* Al5P2AsSb2 (space group R3m, no. 160): r2SCAN V/N 24 A^3/atom
* Cd2Hg2ZnS5 (space group R3m, no. 160): HISS+SOC V/N 24 A^3/atom
* Mn4GaAl (space group Cmmm, no. 65): r2SCAN+rVV10 V/N 11 A^3/atom
* Li4TiSnN4 (space group C2/m, no. 12): r2SCAN+D3(BJ)-ATM V/N 9 A^3/atom
* SrMn2Bi2 (space group I4/mmm, no. 139), at 0.5 gigapascals: r2SCAN V/N 28 A^3/atom
* Nb2Cr (space group I4/mcm, no. 140): HISS V/N 16 A^3/atom
* HgZn2Te3 (space group C2221, no. 20): Stillinger-Weber (force field) V/N 30 A^3/atom
* magnesium orthosilicate (space group Cmc21, no. 36): MACE-MPA-0+D3(BJ) (machine-learned potential) V/N 9 A^3/atom; vs lab value: Mg2SiO4 (Pnma): volume = 10.36 Å³/atom (295 K, diffraction)